Calculated properties

1. GeSe, sheet: PBEsol VBM depth below vacuum 4.30 eV
2. B2 NiAl (Pm$\bar{3}$m), pressure: 10 GPa: CHGNet 0.3.0 (machine-learned potential) cell volume per atom 11.4 Å^3/atom; vs experiment: NiAl (Pm-3m) at ambient pressure: volume 11.96 Å³/atom (diffraction)
3. Ge$_{2}$SSe (P2$_{1}$/m), under biaxial strain of +3.6% in the (001) plane: r2SCAN theoretical VBM–CBM gap 1.24 eV; vs experiment: unstrained Ge2SSe (alloy, Pnma): band gap 1.38 eV (polarised absorption and photoreflectance)
4. scheelite-type NaO$_{4}$I (I4$_{1}$/a): LDA formation energy per atom -0.77 eV atom⁻¹; vs experiment: formation enthalpy -429.3 kJ/mol (298.15 K)
5. MgAgAs-type LuNiSb: r2SCAN cell volume per atom 20.2 Å^3/atom; vs experiment: volume 20.04 Å³/atom (diffraction)
6. wurtzite ZnSe (P63mc), +2% biaxial strain in the (0001) plane: PBE theoretical VBM–CBM gap 1.29 eV; vs experiment: unstrained ZnSe (wurtzite, P63mc): band gap 2.8 eV (300 K, direct)
7. FeSi2 (P4/mmm), +1.5% uniaxial strain along [100]: LAK density of states within about 0.2 eV of the Fermi energy 0.322 states/eV per atom, average Fermi velocity 2.613 10⁵ m/s, elastic strain energy 2.820 meV atom⁻¹, applied uniaxial stress (σ > 0 for tension) 4.947 GPa
8. P$_{2}$Se$_{5}$ (Fdd2), under biaxial strain of +1.2% in the (100) plane: optB88-vdW theoretical direct gap E$_{g}$,dir 0.285 eV
9. Na$_{2}$Ga (I4/mcm): PBE formation energy per atom -0.05 eV atom⁻¹
10. Cd$_{2}$SeTe (P3m1): r2SCANh theoretical direct gap E$_{g}$,dir 1.156 eV
11. CdPbSSe (R3m): revPBE electron band mass 0.22 mₑ
12. rutile-type CaBr$_{2}$ (P4$_{2}$/mnm), under uniaxial strain of -1% in the [110] direction: PBEsol electron band mass 0.75 mₑ